Sc2C in Pnnm / MS-B86bl / density of electronic states g(E) within roughly 0.2 eV on either side of the Fermi level 0.813 states/eV per atom / relative energy vs. the R-3m polymorph 97.18 meV per atom
CuNiSi4 in R-3m / PBEsol / density of electronic states g(E) within roughly 0.2 eV on either side of the Fermi level 0.305 states/eV per atom / shear modulus (VRH average) 23.17 GPa / Young's modulus (Voigt–Reuss–Hill average) 65.81 GPa / elastic modulus C11 179.9 GPa / elastic modulus C12 113.3 GPa / elastic modulus C13 123.0 GPa
HfTaSi2 in P4/mmm, on the lattice of HfTaAl2 / HSE06 / density of electronic states g(E) within roughly 0.2 eV on either side of the Fermi level 0.457 states/eV per atom
copper in No. 225 / AM05 / density of electronic states g(E) within roughly 0.2 eV on either side of the Fermi level 0.295 states/eV per atom / Fermi-surface average of vF 10.99 10⁵ m/s / Drude plasma energy ħω_p averaged over directions 9.129 eV / ρ × λ (directional average) 6.527 10⁻¹⁶ Ω m² [experiment: plasma energy = 8.8 eV (Drude fit to optical data)]